{"compound": "Si2AsP", "system": "sheet, -1% biaxial strain in its plane", "method": "HSE06@PBE", "calculated lowest direct bandgap [eV]": 2.583}
{"compound": "Bi2Te2S", "space_group": "R-3m, rhombohedral", "system": "+3.6% (0001) biaxial strain", "method": "PET-OMAD-S+D3(BJ) (machine-learned potential)", "volume per atom [Å³ per atom]": 29.4, "lab value": "unstrained Bi2Te2S (R-3m): volume = 32.29 Å³/atom (diffraction)"}
{"compound": "AlB3P4", "space_group": "C2/m, monoclinic", "method": "PBE+D3(BJ)", "volume per atom [Å³ per atom]": 15.7}
{"compound": "RbMn2F7", "space_group": "Cmmm", "method": "PBE+U", "highest spin moment of any atom [μ_B]": 3.850}
{"compound": "BiCo2NaO4", "space_group": "P4/nmm, tetragonal", "method": "r2SCAN", "highest spin moment of any atom [μ_B]": 2.560}
{"compound": "TiHfSr2O6", "space_group": "Amm2, orthorhombic", "system": "-2.4% (010) biaxial strain", "method": "PBE", "hole effective mass m_h* harmonically averaged over directions [mₑ]": 1.216}
{"compound": "Ga2CS", "space_group": "P3m1", "method": "LDA", "bulk elastic modulus [GPa]": 99}
{"compound": "Zn6CdO7", "space_group": "R3m, rhombohedral", "method": "MACE-MPA-0 (machine-learned potential)", "lowest q = 0 optical phonon frequency ν_opt (minus sign if imaginary) [cm^-1]": 33.92}
{"compound": "cubic perovskite CsCdF3", "space_group": "Pm-3m", "method": "HSE06", "calculated band gap E_g [eV]": 5.44}
{"compound": "rammelsbergite (NiAs2)", "space_group": "Pnnm, orthorhombic", "system": "+2.4% [010] uniaxial strain", "method": "PET-OMat-S (machine-learned potential)", "lowest q = 0 optical phonon frequency ν_opt (minus sign if imaginary) [cm^-1]": 122.3}
{"compound": "GaS", "system": "freestanding sheet, under an in-plane biaxial strain of +1.5%", "method": "LAK", "IP [eV]": 6.53}
{"compound": "1T-HfS2", "system": "+2% [1-100] uniaxial strain", "method": "PBE+D3(BJ)", "volume per atom [Å³ per atom]": 21.8}